Simulation summary

crystal  symmetry  system  method  remark  result  experimental value
tungstia (WO3)  P-42_1m, tetragonal  -2.25% (100) biaxial strain  r²SCAN  doubtful: two programs disagree under PBEsol  theoretical bandgap 1.81 eV  unstrained WO3 (P21/c): band gap = 2.7 eV (indirect)
Mg2NbPd3  P4/mmm  +2% biaxial strain in the (100) plane  N12  -  V/N 16.1 Å3/atom  -
Ca2SiGe3O10  P-1  -  GGA-PBEsol  -  ⟨ε∞⟩ 3.779; static refractive index n(0) averaged over directions 1.944  -
LiBiOSe  P4/nmm, tetragonal  -  r2SCAN+D3(BJ)  -  minimum optical phonon frequency ω_min at the Γ point (imaginary modes negative) 39.54 cm⁻¹; ⟨ε∞⟩ 7.783; static refractive index n(0) averaged over directions 2.790  -
GaBr2  C2/m  -  vdW-DF-cx  -  heat of formation -1.04 eV per atom  -
dicobalt carbide (Co2C)  Pnnm, orthorhombic  -  r2SCAN+rVV10  -  V/N 8.8 Å3/atom  volume = 9.38 Å³/atom (diffraction)
Mg2ScSn  P4/mmm, tetragonal  +2.4% (001) biaxial strain  HSE  -  DOS within ~0.2 eV of EF 0.307 states/eV per atom; ⟨vF⟩ 7.697 10⁵ m/s; strain energy per atom 11.15 meV per atom; mean biaxial stress (tension positive) 3.129 GPa  -
PtPd6Ag  Fm-3m  -  r²SCAN  -  V/N 15.2 Å3/atom  -